Compound, Space group, Case, Functional, ΔE_f [eV per atom], experiment
WZrBaN4, Pna2_1, -, DFT (r2SCAN), -1.21, -
HfScY2La3BaO12, P1, -, DFT (r2SCAN), -3.73, -
MnCoSe3, Pmn2_1, -, r²SCAN+rVV10, -0.54, -
SnIn2Ba2N4, P2_1/m, -, DFT (r2SCAN), -0.46, -
Zn2SiO4, Pmn2_1, spin-restricted, r²SCAN+rVV10, -2.27, "Zn2SiO4 (trigonal, R-3): formation enthalpy -1642 kJ/mol"
AlSmSF4, C2/m, -, r²SCAN+rVV10, -3.53, -
Y3Ni6N, Cm, -, DFT (r2SCAN), -0.56, -
TiCrO4, I4_1/a, -, r²SCAN+U, -2.64, -
Rh3Fe2Nb, P-3m1, -, DFT (r2SCAN), -0.31, -
CuCoO(AsO4), Pnma, -, r²SCAN+U+rVV10, -1.15, -
K12Ga5Ge7H41, Pm, -, DFT (r2SCAN), -0.21, -
Mn3Ir2Al, Fd-3m, -, DFT (r2SCAN), -0.49, -
Y2Pt2Te5, R-3, -, r²SCAN+rVV10, -1.02, -
CoMgO3, Fddd, -, r²SCAN+U, -1.75, -
Rh3Ru4Co, P-6m2, -, DFT (r2SCAN), 0.08, -
MgCr2ZrTe5, Cm, -, r²SCAN+rVV10, -0.71, -
MgTeO3, P-31c, -, r²SCAN+rVV10, -1.94, -
Ru2Sc2Hg3BaO12, Pn-3, -, r²SCAN+rVV10, -1.86, -
GeAs2S5, P63/mmc, -, r²SCAN+rVV10, -0.12, -
Ag2LiRbCl4, I222, -, r²SCAN+rVV10, -1.42, -
TiCuS2, R3m, -, r²SCAN+rVV10, -1.13, -
GaAuSiF6, P2_1/c, -, DFT (r2SCAN), -2.67, -
Be7Si2O11, P21, -, DFT (r2SCAN), -2.93, -
IrFeY, Imma, -, DFT (r2SCAN), -0.59, -
AgO, C2/m, -, DFT (r2SCAN), -0.13, "AgO (P21/c): formation enthalpy -12 kJ/mol, or -0.063 eV per atom (at 298 K)"
Nb4SiS8, F-43m, -, r²SCAN+rVV10, -1.13, -
WMg3P4, P-1, -, r²SCAN+rVV10, -0.57, -
La3Ag3Al2, P4/mmm, -, DFT (r2SCAN), -0.25, -
SrCa2In2N4, Cmmm, -, DFT (r2SCAN), -0.61, -
Cu2WV, P-3, -, DFT (r2SCAN), 0.00, -
NiBi2SrSe5, Cmcm, -, DFT (r2SCAN), -0.79, -
Ti4GeSi7, P-1, -, DFT (r2SCAN), -0.52, -